First-principles data

cubic barium aluminum tantalate (Ba$_{2}$AlTaO$_{6}$) (Fm-3m, #225) was studied in Hartree-Fock, where its calculated band gap equals 13.6 eV.

Within DFT-PBEsol, Zr2Pt2S2Te3Se3 (Cm) is found to have a calculated band gap of 0.0 eV.

rhombohedral Ta$_{2}$PtAl$_{3}$ (R-3m, #166) was studied in HSEsol, where its calculated band gap equals 0.0 eV.

In the lab, unstrained BaZrO3 (perovskite, Pm-3m) shows a band gap of 5.0 eV (powder, optical spectroscopy). cubic BaZrO3 (Pm-3m) (-2% uniaxial strain along [001]) was studied in QSGW, where its calculated band gap equals 5.6 eV.

Mg4ZnO5 (I4/mmm) (at 12 GPa) was studied in DD-r²SCANH, where its calculated band gap equals 6.7 eV.

rhombohedral Na$_{3}$TaSSe$_{3}$ (R3m, #160) was studied in SG4, where its calculated band gap equals 2.8 eV.

In the lab, Cd0.25Zn0.75S (alloy, P63mc) shows a band gap of 3.2 eV (film, optical absorption). Within DD-RSH-CAM, orthorhombic CdZn$_{3}$S$_{4}$ (Amm2, #38) is found to have a calculated band gap of 3.5 eV.

Within DFT-PBEsol, LaIr3Ge2 (P6/mmm) is found to have a calculated band gap of 0.0 eV.

tetragonal Ni$_{2}$AuCd (P4/mmm, #123) (+1% strain applied along the [100] axis) was studied in BEEF-vdW, where its calculated band gap equals 0.0 eV.

rhombohedral CaPd$_{2}$Sn (R-3m, #166) (+3% strain applied along the [1-100] axis) was studied in hybrid DFT (HSE06), where its calculated band gap equals 0.0 eV.

PdGa2S4 (C2/m) was studied in TASK, where its calculated band gap equals 0.0 eV.

Within r²SCANh+SOC, rhombohedral Pb$_{2}$HgSn$_{2}$S$_{5}$ (R-3m, #166) is found to have a calculated band gap of 0.6 eV.

Within B1WC, rhombohedral CdB$_{2}$GeO$_{6}$ (R-3, #148) is found to have a calculated band gap of 5.1 eV.

Within HISS, magnesium aluminium oxide spinel (-1% strain applied along the [110] axis) is found to have a calculated band gap of 8.4 eV.

Within hybrid DFT (HSE06), Rb2CdF4 (I4/mmm) is found to have a calculated band gap of 5.9 eV.

Within DFT-PBEsol, monoclinic Sc$_{2}$GeTe$_{4}$ (C2/m, #12) is found to have a calculated band gap of 0.2 eV.

tetragonal HfTiSi (P4/nmm, #129) (+1.6% strain applied along the [110] axis) was studied in hybrid DFT (HSE06), where its calculated band gap equals 0.0 eV.

Be2SnGeP4 (I-4) (-0.5% biaxial strain in the (001) plane) was studied in DFT-PBEsol, where its calculated band gap equals 0.7 eV.

Within hybrid DFT (HSE06), rhombohedral PdPt$_{2}$Bi$_{2}$ (R-3m, #166) is found to have a calculated band gap of 0.0 eV.

Within hybrid DFT (HSE06), MgCu2Ga (P4/mmm) (+1.2% shear strain between [100] and [001]) is found to have a calculated band gap of 0.0 eV.

MoTaSe4 (P-6m2) (on the lattice of MoVSe4) was studied in HSE06+D3(BJ), where its calculated band gap equals 0.0 eV.

Within GW (G0W0@PBEsol), Cd3ZnSe4 (P-4m2) is found to have a calculated band gap of 1.3 eV.

Within GW (G0W0@r²SCAN), trigonal dicalcium nitride hydride (Ca$_{2}$NH) (P-3m1, #164) is found to have a calculated band gap of 2.7 eV.

CeZn2GaAl (Imm2) was studied in hybrid DFT (HSE06), where its calculated band gap equals 0.0 eV.

Within DFT-PBEsol, tetragonal Hf$_{2}$TiVN (P4/mmm, #123) (at the lattice parameters of Hf$_{2}$TiTaN) is found to have a calculated band gap of 0.0 eV.

Within HISS, AuAgIn3Sn (Pmm2) (at 4.5 GPa) is found to have a calculated band gap of 0.0 eV.

Within hybrid DFT (HSE06), monoclinic HfZrNiS$_{4}$ (Cm, #8) (-1% biaxial strain parallel to (001)) is found to have a calculated band gap of 0.8 eV.

When BeO (wurtzite, P63mc) is measured, the band gap is 10.6 eV. tetragonal beryllium monoxide (BeO) (P4$_{2}$/mnm, #136) was studied in TM, where its calculated band gap equals 7.2 eV.

orthorhombic MgSnPAs (I2$_{1}$2$_{1}$2$_{1}$, #24) was studied in HSEsol, where its calculated band gap equals 1.6 eV.

Sn6SiGe3 (R3m) was studied in HISS, where its calculated band gap equals 0.2 eV.

orthorhombic Ag$_{2}$MgGeS$_{2}$Se$_{2}$ (Fmm2, #42) was studied in MVS, where its calculated band gap equals 1.4 eV.

Within RS-DDH, monoclinic Sr$_{4}$TiSnO$_{8}$ (C2/m, #12) is found to have a calculated band gap of 5.8 eV.